Calculated properties

[r²SCAN0] cassiterite (SnO2): orientation-averaged shear modulus G = 109 GPa, aggregate Young's modulus = 283 GPa, isotropic Poisson's ratio = 0.297, elastic stiffness coefficient c11 = 286 GPa, elastic stiffness coefficient c12 = 196 GPa, elastic stiffness coefficient c13 = 170 GPa [expt.: shear modulus = 101.8 GPa (single crystal, average of measured elastic constants), Young's modulus = 263 GPa (298 K), Poisson's ratio = 0.29 (298 K), C11 = 261.7 GPa (single crystal), C12 = 177.2 GPa (cassiterite (rutile structure), 298 K), C13 = 155.5 GPa (cassiterite (rutile structure), 298 K)]
[SCAN] Al2SiO4(OH)2 in Pnma: unit-cell parameter a = 8.939 Å, b lattice parameter = 8.508 Å, lattice parameter c = 4.658 Å
[r²SCAN] AlO2H in No. 31: orientation-averaged shear modulus G = 150 GPa, aggregate Young's modulus = 350 GPa, isotropic Poisson's ratio = 0.166, elastic stiffness coefficient c11 = 440 GPa, elastic stiffness coefficient c12 = 73.4 GPa, elastic stiffness coefficient c33 = 365 GPa [expt.: shear modulus = 145.2 GPa (single crystal, Brillouin scattering)]
[PBE0] ZnEuGeS4 in No. 70: magnetic moment per atom = 0.50 Bohr magnetons per atom
[GGA-PBEsol] cubic TiBaO3 in No. 221: E_form = -3.22 eV atom⁻¹ [expt.: TiBaO3 (P4mm): formation enthalpy = -1660 kJ/mol (298 K, Barin's thermochemical tables)]
[rVV10] Ti5Si3 in No. 193: E_form = -0.69 eV atom⁻¹ [expt.: formation enthalpy = -579.8 kJ/mol (298 K)]
[revPBE] BaCuB2O5 in C2: high-frequency dielectric constant = 3.87
[B3LYP] SnMgSrSe4 in No. 43: average volume per atom = 31.0 Å^3/atom [expt.: volume = 28.47 Å³/atom (293 K, diffraction)]
[rev-vdW-DF2] TbRbSe2 in No. 166: E_form = -1.79 eV atom⁻¹
[GGA-PBE] NaBO2 in No. 167: average volume per atom = 11.4 Å^3/atom [expt.: volume = 11.08 Å³/atom (diffraction)]
[BEEF-vdW] α-NiS: orientation-averaged shear modulus G = 28.8 GPa, aggregate Young's modulus = 79.0 GPa, isotropic Poisson's ratio = 0.370, elastic stiffness coefficient c11 = 157 GPa, elastic stiffness coefficient c12 = 84.7 GPa, elastic stiffness coefficient c13 = 65.4 GPa
[r²SCAN+U, harmonic] BaFe12O19 in P63/mmc (remark: without LO-TO splitting): highest phonon wavenumber at q = 0 (without LO–TO splitting) = 717 cm-1 [expt.: BaFe12O19 (M-type hexaferrite (magnetoplumbite), P63/mmc): highest zone-centre phonon = 720 cm⁻¹ (film, Raman scattering)]
[LAK] rocksalt EuO: unit-cell parameter a = 5.123 Å [expt.: a = 5.141 Å]
[r²SCAN] AlB2-type MnB2 in No. 191: unit-cell parameter a = 3.006 Å, lattice parameter c = 3.025 Å [expt.: a = 3.009, c = 3.037 Å (hexagonal)]
[r²SCAN0] In2BP3O12 in P63/m: E_form = -2.38 eV atom⁻¹
[HSE06] AgTlTe2 in No. 119: average volume per atom = 29.5 Å^3/atom [expt.: volume = 29.23 Å³/atom (diffraction)]
[GGA-PBEsol] pyrite-type OsTe2: unit-cell parameter a = 6.392 Å [expt.: a = 6.37 Å (C2 (pyrite type))]
[LDA] zircon-type TmPO4: orientation-averaged shear modulus G = 78.2 GPa, aggregate Young's modulus = 205 GPa, isotropic Poisson's ratio = 0.309, elastic stiffness coefficient c11 = 339 GPa, elastic stiffness coefficient c12 = 41.5 GPa, elastic stiffness coefficient c13 = 114 GPa [expt.: Young's modulus = 162 GPa (polycrystal, 98% dense), Poisson's ratio = 0.303 (polycrystal, 98% dense)]
[MS2] CrB in No. 63: average volume per atom = 8.2 Å^3/atom [expt.: volume = 8.50 Å³/atom (diffraction)]
[rVV10] BaCuTeF in P4/nmm: calculated electronic band gap = 0.94 eV [expt.: band gap = 2.3 eV]
[BLYP] NaCl-type YS: unit-cell parameter a = 5.619 Å [expt.: a = 5.489 Å (powder X-ray diffraction)]
[revPBE+D3] half-Heusler TiNiSn in F-43m: average volume per atom = 16.7 Å^3/atom [expt.: volume = 17.44 Å³/atom (diffraction)]
[MS2] Na3MoO4Cl in P4/nmm: E_form = -2.06 eV atom⁻¹
[revTPSS] Tl2Te3 in No. 9: average volume per atom = 34.3 Å^3/atom [expt.: volume = 32.91 Å³/atom (diffraction)]